| formula | space group | case | theory | mean atomic volume [Å³ per atom] | measured |
|---|---|---|---|---|---|
| SnZnSe2 | P-6m2 | - | r2SCAN+rVV10 | 30.4 | - |
| In2PAs | P-4m2 | +1% biaxial strain in the (001) plane | PBE+D3(BJ) | 27.2 | - |
| Y4Cr6Pt7 | R-3m | - | DFT-PBE | 18.1 | - |
| MnPtAs | F-43m | - | DFT-r2SCAN | 17.9 | - |
| GeSn5 | P3m1 | - | GFN1-xTB (tight binding) | 32.3 | - |
| Sr2BiTaO6 | I4/m | - | SevenNet-0 (machine-learned potential) | 15.2 | - |
| Ti5Ga4 | P63/mcm | - | MACE-MPA-0 (machine-learned potential) | 16.1 | volume = 16.21 Å³/atom (diffraction) |
| ordered Sc0.8Al0.2N | I4/mmm | +2% uniaxial strain along [100] | SevenNet-l3i5+D3(BJ) (machine-learned potential) | 10.8 | - |
| Pb3SeTe2 | P-3m1 | at 1 GPa | optB86b-vdW | 31.8 | - |
| Pt3In5Al | P3m1 | - | DFT-PBEsol | 20.8 | - |
| SnPbCd2Zn4Te8 | Pm | -2.4% biaxial strain in the (010) plane | PET-MAD-S 1.6 (machine-learned potential) | 31.8 | - |
| ordered Ba0.5Sr0.5O | Imma | P-1 order | DFT-PBEsol | 19.5 | - |
| CoPtSi2 | P21 | - | DFT-PBE | 12.8 | - |
| Hf5C2N3 | R-3m | - | DFT-PBE | 12.1 | - |
| YSc2N3 | P-3m1 | - | DFT-PBE | 12.6 | - |
| ZrSi7C8 | P3m1 | - | DFT (LDA) | 10.8 | - |
| Ga2Al2P3As | Amm2 | -1.2% uniaxial strain along [010] | GFN1-xTB (tight binding) | 21.9 | - |
| TaW | Cmme | +0.5% biaxial strain in the (100) plane | EAM (force field) | 16.9 | - |
| Fe5Co4Ni | Cmmm | - | DFT-PBEsol | 11.0 | - |
| BN | F-43m | -2.4% uniaxial strain along [110] | DFT-PBE | 5.8 | unstrained BN (F-43m): volume = 5.91 Å³/atom (diffraction) |
| ordered In0.5Ga0.5P | P3m1 | - | GFN1-xTB (tight binding) | 24.1 | - |
| TlGaO2 | Fd-3m | at 5 GPa | PET-OMAD-S (machine-learned potential) | 17.0 | - |
| MnCoNi2 | Pmm2 | -3% biaxial strain in the (001) plane | MEAM (force field) | 11.0 | - |
| La3TiAl2O9 | Cmmm | - | WC | 11.3 | - |
| Sn5Si3 | P-43m | - | DFT (LDA) | 27.5 | - |
| HfTa2Si6 | C222 | +0.8% biaxial strain in the (010) plane | DFT-PBE | 15.3 | - |
| wurtzite ZnTe | - | - | DFT-PBE | 29.4 | volume = 27.59 Å³/atom (diffraction) |
| Sc2InGaS6 | P-6m2 | - | DFT-PBEsol | 21.6 | - |
| RuCoSi4 | R-3m | at 10 GPa | DFT-PBEsol | 13.0 | - |
| CdS | P63mc | +1% biaxial strain in the (10-10) plane | Stillinger-Weber (force field) | 25.2 | unstrained CdS (F-43m): volume = 24.81 Å³/atom (diffraction) |
| YScN2 | P4/mmm | +0.8% uniaxial strain along [110] | PET-MAD-S 1.6 (machine-learned potential) | 13.2 | - |
| MnNbSe4 | P-6m2 | - | rev-vdW-DF2 | 20.8 | - |